Simulation summary

## monoclinic Bi<sub>5</sub>Ir<sub>2</sub>O<sub>12</sub> in C2/m
DFT-r2SCAN results
DOS near E<sub>F</sub> (about ±0.4 eV): 0.285 states/eV per atom

## LaRhPdSbAs in P4/nmm, -4.5% biaxial strain in the (001) plane
DFT-r2SCAN results
unit-cell edge length a: 4.318 angstrom
unit cell dimension c: 10.68 angstrom
volumetric mass density: 9.087 g cm⁻³
average nearest-neighbor distance: 2.693 angstrom
minimum distance from As to its nearest neighbors: 2.448 angstrom
longest As–neighbour distance in the first coordination sphere: 2.448 angstrom

## trigonal C<sub>3</sub>NbSi<sub>2</sub> in P3m1, pressure: 6 GPa
DFT (LDA) results
theoretical energy gap: 0.00 eV

## cubic CoNiPtTa in F-43m
HSE12s results
minimum optical phonon frequency ω<sub>min</sub> at the Γ point (imaginary modes negative): 119.8 cm-1

## fergusonite lutetium orthoniobate, uniaxial strain ∥ [010]: +1%
DFT-r2SCAN results
reciprocal of the direction-averaged inverse hole effective mass: 1.821 m0
strain-induced change in total energy: 0.765 meV per atom
σ<sub>uniaxial</sub> (tensile > 0): 2.060 GPa

## monoclinic HfSe<sub>8</sub>Ti<sub>3</sub> in C2/m, pressure: 2 GPa
DFT-r2SCAN results
theoretical energy gap: 0.00 eV

## tetragonal Mn<sub>5</sub>Ta<sub>4</sub>V in P4/mmm
DFT-r2SCAN results
unit-cell edge length a: 3.012 angstrom
unit cell dimension c: 15.04 angstrom
volumetric mass density: 12.77 g cm⁻³
average nearest-neighbor distance: 2.600 angstrom
minimum distance from Ta to its nearest neighbors: 2.622 angstrom
longest Ta–neighbour distance in the first coordination sphere: 3.060 angstrom

## orthorhombic BaHfS<sub>4</sub>Sr in Cmcm
DFT-HSE06 results
mean atomic volume: 26.7 Å³ per atom

## tetragonal HfIn<sub>5</sub>Rh in P4/mmm
DFT-r2SCAN results
power reflection coefficient at 589 nm: 53.96 %
index of refraction n for 589 nm light: 3.322
extinction coefficient κ (λ = 589 nm): 3.191
index of refraction n for 193 nm light: 0.982
extinction coefficient κ (λ = 193 nm): 2.450

## MnPd2PtNi4 in P4/mmm
WC results
total magnetic moment per atom: 0.83 Bohr magnetons per atom

## rhombohedral BCdCl<sub>2</sub>KO<sub>3</sub>Zn in R3, pressure: 0.5 GPa
DFT-PBEsol results
theoretical minimum direct energy gap: 3.632 eV

## rhombohedral Al<sub>3</sub>Co<sub>3</sub>Cu in R3m
DFT-PBEsol results
total magnetic moment per atom: 0.59 Bohr magnetons per atom

## orthorhombic F<sub>6</sub>NO<sub>2</sub>Sb in Cmmm, pressure: 8 GPa
r²SCAN+D3(BJ) results
mean atomic volume: 10.8 Å³ per atom

## cubic Bi<sub>4</sub>Hg<sub>3</sub>La<sub>3</sub> in I-43d
EV93 results
DOS near E<sub>F</sub> (about ±0.4 eV): 0.608 states/eV per atom

## monoclinic Co<sub>4</sub>Rh<sub>4</sub>W in Cm, (100) plane strained biaxially by -1%
DFT-HSE06 results
total magnetic moment per atom: 1.01 Bohr magnetons per atom

## AgPtB in P-3m1, -3% uniaxial strain along [11-20]
DFT (LDA) results
remark: doubtful: the cells may differ in a second way, such as a distortion that only some of them made, so their differences needn't come from the stated change
DOS near E<sub>F</sub> (about ±0.4 eV): 0.368 states/eV per atom

## tetragonal Ba<sub>2</sub>BiCu<sub>4</sub>Sn<sub>3</sub> in P-4m2
HISS results
mean atomic volume: 24.3 Å³ per atom

## cubic LiNbOsSn in F-43m
MS0 results
conduction-band effective mass: 0.39 m0

## tetragonal AlGe<sub>4</sub>Ni<sub>3</sub>Y<sub>2</sub> in P-4m2
r²SCAN+rVV10 results
remark: doubtful
DOS near E<sub>F</sub> (about ±0.2 eV): 0.296 states/eV per atom

## orthorhombic AlAsInSb in Pmc2<sub>1</sub>
MS2 results
remark: doubtful: it includes the strain energy of another functional's geometry
formation energy per atom: -0.24 eV/atom

## cubic VZn<sub>7</sub> in Fm-3m
PBEsol+DMFT results
maximum dynamically screened moment of a d shell in the paramagnetic state: 1.272 Bohr magnetons
largest equal-time local magnetic moment of any d shell: 2.374 Bohr magnetons
m*/m<sub>band</sub>: 2.061

## Ca2RuBiO6 in C2/m
DFT-HSE06 results
total magnetic moment per atom: 0.30 Bohr magnetons per atom

## orthorhombic CoGeSi in Pnma
TASK results
DOS near E<sub>F</sub> (about ±0.4 eV): 0.483 states/eV per atom

## Magnéli phase purple tungsten oxide, (001) plane strained biaxially by +1.5%
DFT-r2SCAN results
unit-cell edge length a: 14.26 angstrom
b-axis lattice constant: 3.843 angstrom
unit cell dimension c: 17.57 angstrom
volumetric mass density: 7.556 g cm⁻³
average nearest-neighbor distance: 1.895 angstrom
minimum distance from W to its nearest neighbors: 1.780 angstrom
lab value: W18O49 (P2/m): a = 18.318, b = 3.783, c = 14.028 Å (diffraction structure refinement, on the paper's own axes); W18O49 (γ-tungsten oxide (WO2.72), monoclinic, P2/m): density = 7.78 g/cm³ (X-ray)

## SrLu2HfO6 in R-3, +2% biaxial strain in the (0001) plane, other dimensions held
DFT-PBEsol results
remark: doubtful
reciprocal of the direction-averaged inverse hole effective mass: 3.212 m0

## In4Bi2SeS in I-4m2
DFT-r2SCAN results
mean atomic volume: 27.3 Å³ per atom

## orthorhombic Co<sub>3</sub>FeGe in Cmcm, pressure: 2 GPa
DFT-r2SCAN results
mean atomic volume: 11.3 Å³ per atom

## orthorhombic nickel monosilicide in Pmmn, +3.6% [100]/[001] shear strain
DFT-r2SCAN results
average nearest-neighbor distance: 2.333 angstrom
minimum distance from Ni to its nearest neighbors: 2.333 angstrom
longest Ni–neighbour distance in the first coordination sphere: 2.694 angstrom

## hexagonal AgLa<sub>3</sub>Mg<sub>3</sub>Pt<sub>2</sub> in P-62m
vdW-DF2 results
DOS near E<sub>F</sub> (about ±0.2 eV): 0.760 states/eV per atom

## HfZr2MoN4 in C2
DFT-HSE06 results
remark: doubtful: it includes the strain energy of another functional's geometry
formation energy per atom: -1.41 eV/atom

## δ-titanium(II) hydride, uniaxial strain ∥ [110]: -1%
PET-MAD-S 1.6 (machine-learned potential) results
minimum optical phonon frequency ω<sub>min</sub> at the Γ point (imaginary modes negative): 1144 cm-1

## cubic AuSbSn in P-43m
DFT-r2SCAN results
unit-cell edge length a: 6.778 angstrom
volumetric mass density: 9.329 g cm⁻³
average nearest-neighbor distance: 2.922 angstrom
shortest interatomic distance involving Au: 2.895 angstrom